Computed values

ZrLu2CaN4 in Fmm2 by r2SCAN meta-GGA => crystal density 8.38 g/cm3, decomposition energy (negative if stable) 42 meV per atom, atomization energy per atom 6.32 eV per atom
Th4NaSe5 in I4/mmm by r2SCAN meta-GGA => B_0 90 GPa
SnAlCuS4(011) in Imma by r2SCAN+rVV10 (remark: may be polar) => surface energy 0.71 J/m2
AlCoFe4 in P4/mmm by r2SCAN meta-GGA => crystal density 7.21 g/cm3, decomposition energy (negative if stable) 74 meV per atom, atomization energy per atom 4.63 eV per atom, N(E_F) 0.59 per eV per atom
LaPd2Sb2 in P4/nmm, neutral Sb vacancy by r2SCAN meta-GGA => ΔM_tot per vacancy 0.00 Bohr magnetons
Ag2GeSeS2 in Cmc21 by r2SCAN meta-GGA => crystal density 5.07 g/cm3, decomposition energy (negative if stable) 7 meV per atom, atomization energy per atom 3.28 eV per atom
Sc5AsTe5 in C2/m by r2SCAN+rVV10 => B_0 61 GPa
Sn2Zn2Sb3P in C2 by r2SCAN with spin-orbit coupling => CBM spin splitting (r2SCAN) 40 meV, r²SCAN linear spin-splitting constant α_CBM 3.31 eV Å, relative weight of the Rashba component in the r2SCAN conduction-band-edge spin texture 68 %, uniaxial spin fraction at the CB edge (r2SCAN) 89 %, overall weight of one spin axis in the CB-edge spin texture with the r2SCAN meta-GGA 86 %, r2SCAN VBM valley splitting 0.000 meV
Zr5O2N in C2/c, interstitial F by r2SCAN meta-GGA => binding energy E_b of one inserted F atom 3.73 eV, partial atomic volume of a single added F atom 8.3 Å³, change in total magnetization of the cell upon insertion of one F atom 0.00 Bohr magnetons
zinc-blende AlP in F-43m, (110) surface by HSE06, as a correction to r2SCAN+rVV10 => HSE06-calculated ionization energy (IE) 6.19 eV, hybrid-functional (HSE06) electron affinity at the most stable facet 3.92 eV
CaB12 (calcium dodecaboride) in Fm-3m by r2SCAN+rVV10 => crystal density 2.67 g/cm3, decomposition energy (negative if stable) 104 meV per atom, atomization energy per atom 6.14 eV per atom, N(E_F) 0.02 per eV per atom
Sn7Co2La3 in Cmmm by DFT (PBEsol) => B_0 82 GPa
Na2FeCl4 in Pbam by r2SCAN+U+rVV10 => modulus of rigidity 16 GPa, E-modulus 41 GPa
Ni7MgLi6O16(115) in P-1 by r2SCAN meta-GGA => r2SCAN E_ad(H2O) -0.76 eV
HfFeGe in P-62m by r2SCAN meta-GGA => ΔE_f -0.54 eV per atom
CrB-type AlHf(021) by r2SCAN meta-GGA => surface energy 1.98 J/m2
Al in Fm-3m by r2SCAN+rVV10 => volume per atom 15.9 Å3/atom [experimental value: volume 16.41 Å³/atom (diffraction)]
chalcopyrite magnesium silicon arsenide by derived from a search for surface states (r2SCAN) (remark: may differ on a face or cut of like energy) => fraction of the bulk semilocal band gap retained at the surface 72 %
Sn4RhBa in Cmcm by r2SCAN meta-GGA => total magnetic moment per atom 0.00 μB per atom
ScIrO4 in P21/c, interstitial Li by r2SCAN meta-GGA => partial atomic volume of a single added Li atom 4.1 Å³, change in total magnetization of the cell upon insertion of one Li atom 0.99 Bohr magnetons
CrSb2 (chromium diantimonide) in C2/c by r2SCAN meta-GGA (remark: with most of the surface rearranged) => elongation of the equilibrium morphology 1.14, particle flatness (Wulff model) 1.125, area fraction of the dominant facet family in the Wulff shape 32 %, weighted surface energy of the Wulff shape 0.51 J/m2, formation energy ΔE_f for a 5 nm crystallite 0.169 eV per atom, sphericity of the equilibrium crystal shape 0.93
Ga2GeTe in I-42d by DFT (PBEsol) => B_0 52 GPa
Lu2CaO4 in Pnma, O self-interstitial (O_{i}) by r2SCAN meta-GGA => binding energy E_b of one inserted O atom -0.80 eV, partial atomic volume of a single added O atom 8.6 Å³, change in total magnetization of the cell upon insertion of one O atom 0.00 Bohr magnetons
InSiTe3 in R-3, neutral vacancy on the Si sublattice (V_{Si}) by r2SCAN+rVV10 => ΔM_tot per vacancy 0.00 Bohr magnetons